copper gallium oxide (space group #160) / DFT-PBE (remark: doubtful: it includes the strain energy of another functional's geometry) / energy of formation -1.05 eV/atom
Sn4S7Se (space group #156), +2.4% (0001) biaxial strain / HSE06@PBE / calculated smallest direct gap 1.726 eV
CrMnPSb (space group #156) / PET-OMat-S (machine-learned potential) / bulk modulus 56 GPa
HgZnSSe (space group R3m) / Stillinger-Weber (force field) (remark: without LO-TO splitting) / top optical phonon 408 cm-1
InGa2SbAs2 (space group #156) / DFT-PBEsol (remark: doubtful) / elastic constant C44 27.78 GPa / Poisson's ratio (Hill average) 0.272 / Vickers hardness (empirical estimate) 4.642 GPa / longitudinal speed of sound in a polycrystal 4.232 km/s / transverse speed of sound in a polycrystal 2.367 km/s / elastic Debye temperature 263.1 K
NaAlSi (space group P4/nmm) / rev-vdW-DF2 / bulk modulus 43 GPa
HfWN2 (space group P-6m2), +2% biaxial strain in the (10-10) plane, other dimensions held / SevenNet-l3i5 (machine-learned potential) / energy relative to the unstrained cell 23.85 meV/atom / mean in-plane stress, positive in tension 16.50 GPa
Co2PCl (space group #160), external pressure of 2 GPa / rev-vdW-DF2 / net moment 0.36 μB/atom
indium(III) nitride (space group #187) / DFT-PBE / volume 13.8 Å³/atom; vs lab value: InN (P63mc): volume = 15.39 Å³/atom (diffraction)
Li2Ni3F8 (space group #166) / LDA+U / largest spin moment on one atom 1.734 μB
Sc2Mn3O8 (space group #64) / DFT (r2SCAN) / largest spin moment on one atom 3.690 μB
Sc3AlO6 (space group #8) / DFT-PBE (remark: doubtful: it includes the strain energy of another functional's geometry) / energy of formation -3.30 eV/atom